Calculated properties

Cd2SeTe [P3m1] (at 8 GPa) was studied in DFT (PBEsol), where its volume equals 27.4 Å³ per atom.
Within HSE06@PBE, BaPbZr2O6 [P4/mmm] (+1.6% uniaxial strain along [001], other dimensions held) is found to have a calculated smallest direct gap of 4.731 eV.
Measurements on MnTiO3 (ilmenite, R-3) find a highest zone-centre phonon of 684 cm⁻¹ (ceramic, 300 K, Raman spectroscopy). Within rigid-ion Morse (force field), MnTiO₃ [Imma] (remark: not the ground state; without LO-TO splitting) is found to have a top optical phonon of 860 cm⁻¹.
ordered Sc₀.₅Al₀.₅N [R-3m] (-1% biaxial strain parallel to (11-20)) was studied in vdW-DF-cx, where its lowest optical phonon at the zone centre (negative if imaginary) equals 231.5 cm⁻¹.
Within GFN1-xTB (tight binding), In3AlP4 [P3m1] is found to have a bulk modulus of 68 GPa.
Within PBE+D3(BJ), ordered MoSe₁.₅Te₀.₅ [P3m1] (-0.5% biaxial strain parallel to (0001)) (remark: doubtful) is found to have a static permittivity of 16.4.
Within DFT (PBEsol), ZrGe3O8 [C222] (-3% biaxial strain in the (100) plane, other dimensions held) (remark: doubtful) is found to have a hole mass (harmonic mean over directions) of 2.173 m_e.
Within DFT (PBE), Mg₂HgIn₂Bi [Pm] is found to have a density of states within about 0.4 eV of the Fermi level of 0.404 states/eV per atom.
As measured, unstrained InN (P63mc) has a volume of 15.39 Å³/atom (diffraction). Within GFN1-xTB (tight binding), zincblende InN (-1% biaxial strain parallel to (001)) is found to have a volume of 17.3 Å³ per atom.
Within DFT (PBE), ordered Si₀.₂₅Ge₀.₇₅ [P-6m2] is found to have a calculated smallest direct gap of 0.183 eV.
Ta4NbVC2N4 [P3m1] was studied in DFT (PBE), where its energy of formation equals -0.85 eV per atom.
ScIn2AlO6 [R3] (R3 order with 42% unlike pairs) was studied in PBE0, where its calculated band gap equals 5.25 eV.
BaSrZr₂O₆ [P4/mmm] was studied in MACE-MPA-0 (machine-learned potential), where its energy relative to the Amm2 structure equals 0.95 meV/atom.
Al2PAs [P-4m2] (+1.5% shear strain between [100] and [001]) was studied in PBE0, where its calculated band gap equals 2.71 eV.
Cu₂TlSe₂ [I4/mmm] was studied in PET-OMat-S (machine-learned potential), where its volume equals 21.5 Å³ per atom.
Within DFT (PBEsol), LiInSn₂O₆ [Pmm2] (-1.5% biaxial strain parallel to (001)) is found to have an energy relative to the unstrained cell of 4.685 meV/atom and a mean in-plane stress, positive in tension of -3.458 GPa.